DFT results

Task: estimate the HSE result for YZrPt4Al2 (P-6m2).
Answer: computed band gap 0.00 eV

Task: estimate the r²SCAN result for orthorhombic WZrO$_4$ (No. 65).
Answer: density 7.750 g/cm³, mean distance to the nearest neighbour 2.024 Å, lattice constant a 6.779 Å, lattice constant b 6.936 Å, lattice constant c 3.090 Å and mean distance from the Zr site to its 6 nearest neighbours 2.099 Å

Task: estimate the HISS result for rhombohedral ZnCd$_2$CaS$_4$ (No. 160) (remark: without LO-TO splitting).
Answer: highest zone-center phonon 355 cm⁻¹

Task: estimate the DFT-LDA result for tetragonal Ti$_2$N$_2$O (No. 139) (fixed Hf$_2$N$_2$O cell).
Answer: computed band gap 0.65 eV

Task: estimate the HSE result for triclinic Zr$_2$SSe$_3$ (No. 2).
Answer: computed smallest direct gap 1.059 eV

Task: estimate the r²SCAN result for triclinic NbZnLaSrO$_6$ (No. 1) (fixed BaLaZnNbO$_6$ cell).
Answer: computed band gap 3.72 eV

Task: estimate the PET-OMat-S (machine-learned potential) result for Ir6Zn3ZrAl2 (Immm).
Answer: volume 14.5 Å³ per atom

Task: estimate the r²SCAN+rVV10 result for monoclinic Hf$_2$ZrCaO$_7$ (No. 5) (-1% (001) biaxial strain).
Answer: computed smallest direct gap 5.012 eV

Q: What does PET-OMAD-S (machine-learned potential) give for orthorhombic GaIn$_4$Sb$_5$ (No. 44)?
A: The formation energy is -0.08 eV per atom.

Q: What does GGA-PBEsol give for trigonal CuPt$_2$B (No. 164)?
A: The lowest optical phonon at the zone centre (negative if imaginary) is 127.0 cm⁻¹.

Q: What does r²SCAN+D4 give for hexagonal AlSr$_3$PO$_3$ (No. 194) (remark: without LO-TO splitting)?
A: The highest zone-center phonon is 964 cm⁻¹.

Task: estimate the GGA-PBEsol result for rhombohedral Y$_2$SiS (No. 166).
Answer: density of states within about 0.2 eV of the Fermi level 0.319 states/eV per atom, mean Fermi velocity 4.348 10⁵ m/s, shear modulus (Hill average) 41.47 GPa, Young's modulus (Hill average) 106.0 GPa, elastic constant C11 119.8 GPa and elastic constant C12 55.29 GPa

Task: estimate the r²SCAN result for tetragonal CuSrTeF (No. 129) (uniaxial ε_[100] = +2.4%, ε$_⊥$ = 0) (remark: without LO-TO splitting).
Answer: highest zone-center phonon 267 cm⁻¹

Q: What does r²SCAN give for Sc2InGa3N6 (P-3m1) (remark: without LO-TO splitting)?
A: The highest zone-center phonon is 681 cm⁻¹.

Q: What does GGA-PBEsol give for rhombohedral AlSc$_2$Rb$_3$Sb$_3$H$_3$ (No. 146)?
A: The bulk modulus is 22 GPa.

Q: What does SCAN+rVV10 give for hexagonal AuTi$_3$N (No. 194)?
A: The volume is 13.7 Å³ per atom.

Task: estimate the r²SCAN result for monoclinic Al$_2$AgO$_3$Cl (No. 8).
Answer: computed band gap 2.28 eV

Q: What does r²SCAN give for tetragonal HfFe$_4$Si$_3$ (No. 123) ((001) in-plane biaxial strain of -3%, no out-of-plane cell relaxation)?
A: The lowest optical phonon at the zone centre (negative if imaginary) is 197.5 cm⁻¹.

Q: What does mTASK give for tetragonal InAl$_2$P$_2$Bi (No. 119)?
A: The hole mass (harmonic mean over directions) is 0.231 m_e.

Q: What does rVV10 give for YSbOS2 (P4/nmm)?
A: The volume is 21.1 Å³ per atom.

Q: What does HSE06+D3 give for rhombohedral zirconium(IV) selenide (No. 166) (-0.75% (0001) biaxial strain)?
A: The volume is 26.4 Å³ per atom.

Task: estimate the MS-B86bl result for C15 Cr$_2$Nb (No. 227) (+1.6% uniaxial strain parallel to [001]).
Answer: volume 13.6 Å³ per atom
Experiment gives unstrained Cr2Nb (Fd-3m) a volume of 14.13 Å³/atom (diffraction).

Task: estimate the MACE-MPA-0 (machine-learned potential) result for rhombohedral Sn$_2$CdMgO$_6$ (No. 146).
Answer: volume 12.2 Å³ per atom

Task: estimate the r²SCAN result for HfRu2Si2 (I4/mmm).
Answer: volume 15.3 Å³ per atom

Task: estimate the r²SCAN result for CaLaPt4 (Immm).
Answer: lowest optical phonon at the zone centre (negative if imaginary) 32.94 cm⁻¹

Q: What does GGA-PBEsol give for Ba2Au2Zn (Immm)?
A: The phonon-limited resistivity at 300 K is 42.4 μΩ cm.

Q: What does r²SCAN+rVV10 give for rhombohedral Al$_4$InN$_2$P$_3$ (No. 160) (+1% (10$\bar{1}$0) biaxial strain)?
A: The energy relative to the unstrained cell is 2.239 meV/atom and the mean in-plane stress, positive in tension is 2.059 GPa.

Task: estimate the GGA-PBEsol result for rhombohedral AlBN$_2$ (No. 160) (+3% (0001) biaxial strain).
Answer: lattice constant a 2.932 Å, lattice constant c 13.89 Å, density 3.170 g/cm³, mean distance to the nearest neighbour 1.660 Å, shortest distance from B to its first shell of neighbours 1.516 Å and longest distance from B to its first shell of neighbours 1.516 Å

Q: What does GGA-PBEsol give for MgZn4Se5 (I-4m2)?
A: The lowest optical phonon at the zone centre (negative if imaginary) is 45.77 cm⁻¹.

Q: What does r²SCAN give for LaY2Au2Zn (I4mm)?
A: The formation energy is -0.71 eV per atom.

Task: estimate the r²SCAN result for cubic Cu$_3$SbSe$_4$ (No. 215) (remark: doubtful; metallic, and in good metals electrons carry most of the heat; the lattice part leaves out scattering by electrons, so may be too high).
Answer: mean lattice thermal conductivity at 300 K 4.938 W/(m K) and mean lattice thermal conductivity at 300 K with a single isotope of each element 4.983 W/(m K)
In the lab, Cu3SbSe4 (I-42m) shows a thermal conductivity of 3.11 W/(m K) (300 K, total).

Q: What does PBEsol+DMFT give for HfTaV2Ge2 (P4mm)?
A: The largest lasting moment of a d shell in the paramagnet is 0.134 μB, the largest instantaneous moment of a d shell is 1.820 μB and the mass enhancement of the quasiparticles is 1.134.